r2SCAN gives Li2Cu4AlSi (P4/mmm, No. 123) a mean atomic volume of 12.0 Å³ per atom.

r2SCAN predicts that Zn3N2 (P6/mmm, No. 191) has a mean atomic volume of 27.2 Å³ per atom.

Experimentally, Sm4N2S3 (C2/m) has a volume of 22.37 Å³/atom (diffraction). r2SCAN gives Sm4N2S3 (C2/m, No. 12) a mean atomic volume of 22.9 Å³ per atom.

PBE predicts that ordered PbI1.5Cl0.5 (R3, No. 146) has a mean atomic volume of 63.7 Å³ per atom.

r2SCAN predicts that La2MnSiN4 (P2221) has a mean atomic volume of 14.2 Å³ per atom.

Experiment gives CuGaO2 (R-3m) a volume of 11.32 Å³/atom (diffraction). r2SCAN+rVV10 predicts that delafossite CuGaO2 (R-3m) has a mean atomic volume of 10.8 Å³ per atom.

As measured, Mn2O3 (Ia-3) has a volume of 10.43 Å³/atom (diffraction). r2SCAN+U gives Mn2O3 (P-31c, No. 163) a mean atomic volume of 10.3 Å³ per atom.

r2SCAN gives NaYZrS4 (Imma, No. 74) a mean atomic volume of 25.0 Å³ per atom.

r2SCAN predicts that NaF2(BF4) (C2/m, No. 12) has a mean atomic volume of 13.3 Å³ per atom.

r2SCAN+rVV10 gives PtSbI (F-43m) a mean atomic volume of 30.9 Å³ per atom.

r2SCAN gives HgMn4Te4 (I4/mmm) a mean atomic volume of 31.2 Å³ per atom.

r2SCAN+rVV10 gives In2Se2S (I41/amd, No. 141) a mean atomic volume of 26.6 Å³ per atom.

r2SCAN+rVV10 gives SrYb2I6 (P-62m, No. 189) a mean atomic volume of 35.3 Å³ per atom.

r2SCAN gives Ba2Mn3CdAs4 (C222, No. 21) a mean atomic volume of 24.3 Å³ per atom.

HSEsol gives BaPb2Cl6 (P-31m, No. 162) a mean atomic volume of 34.0 Å³ per atom.

r2SCAN gives YVB4 (Cmmm, No. 65) a mean atomic volume of 10.0 Å³ per atom.

r2SCAN gives Cu3Ag2AuSi (R-3m) a mean atomic volume of 14.7 Å³ per atom.

Experiment gives TlBiS2 (R-3m) a volume of 26.59 Å³/atom (295 K, diffraction). r2SCAN+rVV10 predicts that TlBiS2 (R-3m, No. 166) has a mean atomic volume of 26.8 Å³ per atom.

r2SCAN+rVV10 gives CsGaS3 (P21/c, No. 14) a mean atomic volume of 28.3 Å³ per atom.

r2SCAN predicts that LiNi2H3 (P3112, No. 151) has a mean atomic volume of 6.4 Å³ per atom.

r2SCAN+U predicts that MgZnVO4 (P4122, No. 91) has a mean atomic volume of 10.4 Å³ per atom.

r2SCAN gives PbZnTeO6 (P312, No. 149) a mean atomic volume of 12.2 Å³ per atom.

r2SCAN+rVV10 gives Sr(OH)2·H2O (Cm) a mean atomic volume of 9.8 Å³ per atom.

HSE06 predicts that Lu3InO6 (C2/m, No. 12) has a mean atomic volume of 12.8 Å³ per atom.

r2SCAN gives CsAgCuF6 (C2/c, No. 15) a mean atomic volume of 16.4 Å³ per atom.

PBE predicts that LiVTe2 (P-3m1, No. 164) has a mean atomic volume of 23.2 Å³ per atom.

r2SCAN+rVV10 gives Ba(OH)2·H2O (Pmn21, No. 31) a mean atomic volume of 9.9 Å³ per atom.

r2SCAN predicts that RbEuCu2Se4 (P4mm, No. 99) has a mean atomic volume of 23.1 Å³ per atom.

PBE predicts that Ta3Os (Pm-3n, No. 223) has a mean atomic volume of 17.2 Å³ per atom.

Measurements on Li3PrBi2 (P-3m1) find a volume of 23.38 Å³/atom (200 K, diffraction). PBE predicts that Li3PrBi2 (P-3m1) has a mean atomic volume of 24.1 Å³ per atom.

r2SCAN+rVV10 predicts that GdZnI5 (Cc, No. 9) has a mean atomic volume of 39.8 Å³ per atom.

r2SCAN gives Sr2AlUO6 (P21/c, No. 14) a mean atomic volume of 13.1 Å³ per atom.